Calculated properties

Task: estimate the DFT-PBE result for the (11-20) surface plane of rhombohedral GaAlNP (space group R3m) (3.5 Å film).
Answer: calculated energy band gap 0.7 eV

Task: estimate the HSE06@PBE result for the (0 1 0) surface plane of orthorhombic cesium lead bromide (4.5 Å film).
Answer: calculated energy band gap 4.7 eV

Task: estimate the HSE06@PBE result for orthorhombic CdAs (space group Pbca) (remark: doubtful: the step to a band edge, which was taken from another method's bands, may not hold here).
Answer: calculated energy band gap 0.6 eV

Task: estimate the HSE06@PBE result for a (11-20)-oriented film of B2NP (about 7 Å thick (on the ordered crystal's own axes)).
Answer: calculated energy band gap 1.0 eV

Task: estimate the WC result for the (001) surface of In (space group I4/mmm) (15.7 Å film).
Answer: calculated energy band gap 0.0 eV
Experimentally, bulk In (I4/mmm) has a band gap of 0 eV (a metal, no gap).

Q: What does PBE0@PBE give for CdZnSSe (space group P3m1)?
A: The calculated energy band gap is 2.9 eV.
As measured, Cd0.5Zn0.5S0.5Se0.5 (wurtzite, P63mc) has a band gap of 2.45 eV (film, 300 K, optical transmission).

Task: estimate the DFT-PBE result for the (010) surface of VMo3 (space group Cmmm) (8.8 Å film).
Answer: calculated energy band gap 0.0 eV

Task: estimate the DFT (r2SCAN) result for the (11-20) surface plane of rhombohedral WMo6 (space group R-3) (11.7 Å film).
Answer: calculated energy band gap 0.0 eV

Task: estimate the PBE+D3 result for hexagonal AuCd (space group P-6m2).
Answer: calculated energy band gap 0.0 eV

Task: estimate the DFT-PBEsol result for TlYS2 (space group R-3m).
Answer: calculated energy band gap 1.4 eV

Q: What does r2SCAN+rVV10 give for triclinic TlInAl2Br8 (space group P-1)?
A: The calculated energy band gap is 2.5 eV.

Task: estimate the RPBE result for the (010) surface of Al3Ga3As4Sb2 (space group Cm) (18.8 Å film).
Answer: calculated energy band gap 0.6 eV

Task: estimate the DFT-PBEsol result for the (11-20) surface plane of hexagonal TaNbC2 (space group P-6m2) (5.5 Å film).
Answer: calculated energy band gap 0.0 eV

Task: estimate the HSE06+D3(BJ) result for monoclinic SnGeSiN4 (space group P2_1/m).
Answer: calculated energy band gap 3.2 eV

Task: estimate the r2SCAN+rVV10+SOC result for orthorhombic PtNiSi2 (space group Pmc2_1).
Answer: calculated energy band gap 0.0 eV

Task: estimate the DFT-PBEsol result for monoclinic Ta3Co8Al (space group C2/m).
Answer: calculated energy band gap 0.0 eV

Task: estimate the DFT-PBE result for rhombohedral CsPbCl3 (cesium lead chloride) (space group R3m).
Answer: calculated energy band gap 2.1 eV

Q: What does PBEsol+D3(BJ) give for trigonal tellurium?
A: The calculated energy band gap is 0.0 eV.
When Te (P3221) is measured, the band gap is 0.33 eV (0 K).

Q: What does revPBE+D3(BJ) give for a 2D sheet of rhombohedral InSe (indium monoselenide) (space group R3m) (3 layers)?
A: The calculated energy band gap is 0.9 eV.
Experimentally, InSe (R3m) has an optical gap of 2.84 eV (nanostructure, 1 layer, 300 K, Photoluminescence).

Task: estimate the HSE06@PBE result for rhombohedral AlInN2 (space group R3m).
Answer: calculated energy band gap 1.9 eV
In experiments on Al0.5In0.5N (alloy, wurtzite, P63mc), the optical gap is 2.56 eV (film, sputtered on sapphire, degenerate n-type 10^20-10^21 cm-3, Burstein-Moss shifted).

Task: estimate the r2SCAN+rVV10 result for a 2D sheet of rhombohedral Tl2O (thallium(I) oxide) (space group R-3m) (2 layers).
Answer: calculated energy band gap 1.1 eV

Q: What does HSE06@PBE give for the (0 0 1) surface plane of rock-salt barium sulfide (16.1 Å film)?
A: The calculated energy band gap is 3.0 eV.
In the lab, bulk BaS (Fm-3m) shows a band gap of 3.81 eV (an indirect gap, at an unstated temperature).

Task: estimate the GW (G0W0 from PBE) result for monoclinic CaBrCl (calcium bromide chloride) (space group P2/m).
Answer: calculated energy band gap 7.8 eV

Q: What does PBE0@PBE give for the (0 1 0) surface plane of orthorhombic Ga2AlAs3 (space group Imm2) (12.1 Å film)?
A: The calculated energy band gap is 2.2 eV.